Simulation summary

At the HSE06 level, La3Sb2Te in P-3m1 (on the lattice of Y3Sb2Te) shows a calculated VBM–CBM gap of 0.0 eV. According to MACE-MPA-0 (machine-learned potential), Ga2InNi3Ti3 in Amm2 has a mean atomic volume of 15 A^3/atom. According to vdW-DF, Ca2IrRhN2 in Pmmm (on the lattice of Sr2IrRhN2) has a density of electronic states g(E) within roughly 0.2 eV on either side of the Fermi level of 0.386 states/eV per atom. At the PBEsol level, Cd5MgSe4Te2 in P31m shows a m_h* (harmonic average over directions) of 0.217 m_0, a G_Hill of 14.18 GPa, an E_Hill of 38.62 GPa, an elastic stiffness coefficient c11 of 66.56 GPa and an elastic stiffness coefficient c12 of 39.08 GPa. At the PBEsol level, Al3PAs2 in P3m1 (-1% uniaxial strain along [1-100]) shows an E_strain of 0.773 meV per atom and an axial stress under uniaxial loading (tensile positive) of -1.102 GPa. At the PBEsol level, Bi2Mg2Ba in I4/mmm shows a lowest ω_opt(Γ) (< 0 if imaginary) of 52.71 cm⁻¹. In the lab, unstrained GaAgTe2 (I-42d) shows a volume of 29.51 Å³/atom (diffraction). At the r2SCAN level, chalcopyrite GaAgTe2 (-1.5% uniaxial strain along [110]) shows a mean atomic volume of 31 A^3/atom. At the PBEsol level, BaMgAg in P-6m2 shows a bulk modulus B_0 of 27 GPa. At the evGW0@r²SCAN level, Zn2CaPI3 in Pm shows a calculated minimum vertical band gap of 4.158 eV. Measurements on unstrained ZnS (β, F-43m) find a band gap of 3.66 eV. According to PBEsol, 15R-ZnS in R3m (+1.6% biaxial strain in the (0001) plane, other dimensions held) has a calculated VBM–CBM gap of 2.0 eV. According to LDA, Cs3HF2 in P-3m1 has a bulk modulus B_0 of 24 GPa. According to LDA, SnZnO3 in Amm2 has a mean atomic volume of 16 A^3/atom. At the PBEsol level, AuCo2MnN in P4/mmm shows a net spin moment of 1.1 μ_B/atom. Measurements on YC2 (CaC2 type (C11a), body-centred tetragonal, I4/mmm) find a band gap of 0 eV (a metal, no gap). According to r2SCAN, YC2 in Fmmm has a calculated VBM–CBM gap of 0.0 eV. At the r2SCAN level, Cd3HgSeTe3 in R3m shows a m_h* (harmonic average over directions) of 0.131 m_0. According to r2SCAN, TiP in R3m has a density of electronic states g(E) within roughly 0.2 eV on either side of the Fermi level of 0.350 states/eV per atom, an avg. Fermi velocity v_F of 2.737 10⁵ m/s, a directionally averaged bare plasma frequency of 2.044 eV, an in-plane Drude plasma frequency of 2.274 eV, a ρ_0λ averaged over transport directions of 34.15 10⁻¹⁶ Ω m² and a ρ_0λ within the basal plane of 28.13 10⁻¹⁶ Ω m². At the PBEsol level, Li4Rb4Te3Se in I4mm shows a bulk modulus B_0 of 20 GPa. According to PET-MAD-S 1.6 (machine-learned potential), Cu2HgGeSe2Te2 in Fmm2 (remark: without LO-TO splitting) has a highest-frequency Γ mode without LO–TO splitting of 233 cm⁻¹. According to HSE06, InYOSe2 in P4/nmm has a mean atomic volume of 21 A^3/atom. According to PET-OMat-S (machine-learned potential), GaLa3C in Pm-3m has a mean atomic volume of 28 A^3/atom. According to PBEsol, Co2YP2 in I4/mmm has a net spin moment of 0.2 μ_B/atom. At the PET-OMAD-S (machine-learned potential) level, PbGaSc3 in Pm-3m shows a polycrystalline longitudinal sound velocity of 4.461 km s⁻¹, a transverse sound velocity v_t of the polycrystalline aggregate of 2.702 km s⁻¹ and a Θ_D (elastic) of 304.1 K. At the PBEsol level, ordered Hf0.5Ti0.5B2 in P6/mmm shows a bulk modulus B_0 of 264 GPa. At the LDA level, Sn2Ge2S3Se in Cm (+1% biaxial strain in the (001) plane) shows a mean atomic volume of 22 A^3/atom. According to PBEsol, PdGe in P213 (at 10 GPa) has a density of electronic states g(E) within roughly 0.2 eV on either side of the Fermi level of 0.317 states/eV per atom. According to SevenNet-0 (machine-learned potential), RuLaBa2O6 in R-3 (remark: not the ground state) has a lowest ω_opt(Γ) (< 0 if imaginary) of 21.62 cm⁻¹. At the PBEsol level, Hf2Mg2AsP3 in Pm shows a bulk modulus B_0 of 93 GPa. According to WC, CuSiBiS in R3m (remark: doubtful: it includes the strain energy of another functional's geometry) has an E_f of 0.0 eV/atom. At the PBEsol level, BeMgSe2 in I-42d shows a CBM effective mass of 0.38 m_0. According to r2SCAN, Cd2CaCs2S4 in C2/m (-2.4% uniaxial strain along [100]) has an E_strain of 2.274 meV per atom and an axial stress under uniaxial loading (tensile positive) of -1.055 GPa. According to r2SCAN, Co2MnAl in P4/mmm has a density of electronic states g(E) within roughly 0.2 eV on either side of the Fermi level of 0.484 states/eV per atom, an avg. Fermi velocity v_F of 2.879 10⁵ m/s, a spin polarization around the Fermi energy of 49.27 % and a largest local magnetic moment (spin contribution) of 3.032 μ_B. According to PET-OMat-S (machine-learned potential), AlGa5P4As2 in P3m1 (-2% uniaxial strain along [11-20]) has a mean atomic volume of 22 A^3/atom.